Simulation summary

[MS2] ScCu2 (space group I4/mmm): lattice constant a = 3.258 angstrom, unit-cell edge length c = 8.330 angstrom
[DFT-r2SCAN] M'-YTaO4: volume per atom = 12.3 Å³/atom [experiment: volume = 12.22 Å³/atom (diffraction)]
[DFT-PBE] orthorhombic Cr3C2: volume per atom = 8.8 Å³/atom [experiment: volume = 8.98 Å³/atom (diffraction)]
[HSE06+D3] FeOCl (space group Pmmn): isotropic shear modulus = 26.9 GPa, tensile modulus (isotropic) = 66.4 GPa, ν (polycrystalline) = 0.236, C11 = 160 GPa, C12 = 57.3 GPa, C13 = 12.7 GPa
[revTPSS] Ba3GeS5 (space group Pnma): theoretical direct band gap = 2.36 eV [experiment: band gap = 3.0 eV (orthorhombic, single crystal)]
[DFT (LDA)] B6P (space group R-3m): theoretical band gap Eg = 2.44 eV [experiment: band gap = 3.3 eV (300 K, indirect)]
[HSEsol] wurtzite CdSe (space group P63mc) (remark: the highest polar mode's): zone-centre transverse optical phonon frequency = 173 cm-1 [experiment: zone-centre TO phonon = 20.5 meV (wurtzite, 4 K)]
[vdW-DF2] β-Ge3N4 (space group P63/m): formation enthalpy = 0.16 eV/atom [experiment: Ge3N4 (phase not stated): formation enthalpy = -65.27 kJ/mol, or -0.09664 eV/atom (298 K)]